DFT (PBEsol) gives a (110)-oriented surface of HfTiO4 (hafnium titanate) (#12) (3.6 Å slab) an electron affinity of 3.85 eV. DFT (PBE) gives a (11-20)-oriented surface of scandium gallium aluminum nitride (Sc2GaAlN4) (#156) (6.6 Å slab) an electron affinity of 1.96 eV. HSE06@PBE predicts that the (100) surface of Ga2AlAsSb2 (Imm2) (4.3 Å film) has an electron affinity of 3.89 eV. r2SCAN0 predicts that a 2D form of ZnWO4 (zinc tungstate) (#15) (3L) has an electron affinity of 3.68 eV. DFT-LDA predicts that Al3P2As (11-20) (#156) (9.8 Å slab) has an electron affinity of 4.81 eV. r2SCAN meta-GGA predicts that SnSiO4 (010) (#65) (13.0 Å slab) has an electron affinity of 5.31 eV. HSE06@PBE gives the (100) surface of GeSi5 (I-4m2) (3.9 Å film, hydrogen-capped) an electron affinity of 2.59 eV. PBE+D3(BJ) gives a 2D form of tin zinc selenide (SnZnSe2) (#160) (1-layer-thick film) (remark: doubtful) an electron affinity of 4.83 eV. DFT (PBE) predicts that a (11-20)-oriented surface of indium aluminum arsenide (In4AlAs5) (#160) (6.5 Å slab) has an electron affinity of 4.47 eV. DFT-LDA predicts that the (110) surface of Na4H3F (P4/mmm) (7.2 Å film) has an electron affinity of 1.24 eV. DFT-LDA gives a 2D form of alpha-tin selenide (#62) (2L) an electron affinity of 3.79 eV. Measurements on SnSe (orthorhombic (GeS-type, Pnma)) find an electron affinity of 4.03 eV ((100) face, photoemission plus optical absorption). HSE06@PBE predicts that a 2D form of ZrMo2O8 (zirconium molybdate) (#164) (1-layer-thick film) has an electron affinity of 4.89 eV.